formula & symmetry & case & theory & remark & result & experiment \\
\hline
AuBiO$_{2}$ & #12 & - & HSE06 & - & calculated widest gap near the Fermi level 1.955 eV; calculated gap between filled and empty levels 1.955 eV & - \\
Al$_{2}$Ti$_{2}$GeO$_{9}$ & #12 & - & DSH & - & calculated widest gap near the Fermi level 5.277 eV; calculated gap between filled and empty levels 5.277 eV & - \\
Al$_{2}$PAs & #1 & - & DD-RSH-CAM & - & calculated widest gap near the Fermi level 2.448 eV; calculated gap between filled and empty levels 2.448 eV & - \\
Mg3MoN4 & C2/m & neutral N vacancy (site 2 of 3), 48-atom cell & r2SCAN & - & calculated widest gap near the Fermi level 0.817 eV; calculated gap between filled and empty levels 0.503 eV & - \\
Ag$_{2}$CdSiS$_{4}$ & #31 & antimony replacing cadmium (Sb$_{\mathrm{Cd}}$), 1 in 4 & TASK & - & calculated widest gap near the Fermi level 1.141 eV; calculated gap between filled and empty levels 1.141 eV & undoped Ag2CdSiS4 (Pmn21): band gap 2.56 eV (powder, diffuse reflectance) \\
CaAlSiO$_{4}$F & #15 & antimony replacing silicon (Sb$_{\mathrm{Si}}$), 1 in 4 & HSE06 & - & calculated widest gap near the Fermi level 2.976 eV; calculated gap between filled and empty levels 1.699 eV; net spin moment of the cell 1 μB; largest spin moment on one atom 0.216 μB & - \\
2H-SiC & P63mc & Pb substituting for Si, 4.17% Pb & DSH & - & calculated widest gap near the Fermi level 3.501 eV; calculated gap between filled and empty levels 3.501 eV & undoped SiC (2H, P63mc): band gap 3.3 eV (indirect) \\
In2Al3P2Sb3 & Cm & neutral O interstitial, 30-atom cell & HSE12 & - & calculated widest gap near the Fermi level 0.752 eV; calculated gap between filled and empty levels 0.752 eV & - \\
K$_{2}$H$_{6}$SnO$_{6}$ & #148 & - & M06-SX & - & calculated widest gap near the Fermi level 6.144 eV; calculated gap between filled and empty levels 6.144 eV & - \\
K2GeSe3 & P-1 & Cl substituting for Se (site 1 of 3), 1 in 18 & PBEsol0 & - & calculated widest gap near the Fermi level 1.834 eV; calculated gap between filled and empty levels 1.834 eV; net spin moment of the cell 1 μB; largest spin moment on one atom 0.206 μB & - \\
AgBi$_{2}$S$_{3}$F & #11 & phosphorus replacing sulfur (P$_{\mathrm{S}}$) (6-fold site), 1 in 12 & HSE06 & - & calculated widest gap near the Fermi level 0.944 eV; calculated gap between filled and empty levels 0.000 eV & - \\
HfSn$_{4}$SSe$_{9}$ & - & aluminum replacing tin (Al$_{\mathrm{Sn}}$) (site 2 of 4) in a sheet, 12.5% Al & HISS & - & calculated widest gap near the Fermi level 0.841 eV; calculated gap between filled and empty levels 0.000 eV & - \\
AgCl$_6$Fr$_2$In & #225 & Zn at the In position (Zn$_\text{In}$), 1 in every 4 substituted & r2SCAN0 & - & calculated widest gap near the Fermi level 2.308 eV; largest spin moment on one atom 0.104 μB & - \\
MgVO$_{3}$ & #63 & zinc replacing vanadium (Zn$_{\mathrm{V}}$), 8.33% Zn & DD-r2SCANH & doubtful & calculated widest gap near the Fermi level 2.820 eV & - \\
Ag4SSe & P4mm & Zn substituting for Ag, 1 in 16 & HSE06 & - & calculated widest gap near the Fermi level 1.595 eV; calculated gap between filled and empty levels 0.000 eV & - \\
magnesium tetraboride (MgB$_{4}$) & #62 & - & TPSS & - & calculated widest gap near the Fermi level 0.313 eV; calculated gap between filled and empty levels 0.313 eV & - \\
MgMnC$_{2}$O$_{6}$ & #148 & fluorine replacing oxygen (F$_{\mathrm{O}}$), 1 in 18 & B3LYP & - & calculated widest gap near the Fermi level 3.861 eV; calculated gap between filled and empty levels 3.861 eV; net spin moment of the cell 14 μB; largest spin moment on one atom 4.597 μB & - \\
K$_{2}$CdN$_{12}$ & #12 & neutral nitrogen vacancy defect (Vac$_{\mathrm{N}}$) (site 5 of 6), 45-atom cell & PBEsol & - & calculated widest gap near the Fermi level 2.393 eV; calculated gap between filled and empty levels 0.350 eV & - \\
Hf$_{2}$PtS$_{3}$Se$_{3}$ & - & neutral sulfur vacancy defect (Vac$_{\mathrm{S}}$) (site 2 of 3) in a sheet, 27-atom cell & PBEsol & doubtful & calculated widest gap near the Fermi level 0.339 eV & - \\
TlGeI$_{3}$ & #62 & magnesium replacing thallium (Mg$_{\mathrm{Tl}}$), 1 in 8 & HSE06 & - & calculated widest gap near the Fermi level 2.556 eV; calculated gap between filled and empty levels 0.000 eV & - \\
Zr$_{3}$GeO$_{8}$ & #121 & titanium replacing zirconium (Ti$_{\mathrm{Zr}}$) (8-fold site), 1 in 12 & HSE06 & - & calculated widest gap near the Fermi level 4.122 eV; calculated gap between filled and empty levels 4.122 eV & - \\
α-germanium telluride & #160 & niobium replacing germanium (Nb$_{\mathrm{Ge}}$), 1 in 27 & RS-DDH & - & calculated widest gap near the Fermi level 0.500 eV; calculated gap between filled and empty levels 0.500 eV; net spin moment of the cell 3 μB; largest spin moment on one atom 1.963 μB & undoped GeTe (R3m): optical gap 0.5 eV \\
Sr$_{2}$In$_{4}$O$_{7}$N & #1 & far pair & HSE06 & doubtful: the cell isn't fully relaxed & calculated widest gap near the Fermi level 2.018 eV; calculated gap between filled and empty levels 2.018 eV; net spin moment of the cell 2 μB; largest spin moment on one atom 0.757 μB; interaction energy of the pair (negative for attraction) 0.026 eV & - \\
ScIn$_{2}$N$_{3}$ & #156 & neutral scandium-on-indium antisite defect (Sc$_{\mathrm{In}}$) (site 1 of 2), 24-atom cell & HSE06 & - & calculated widest gap near the Fermi level 1.990 eV; calculated gap between filled and empty levels 1.990 eV & - \\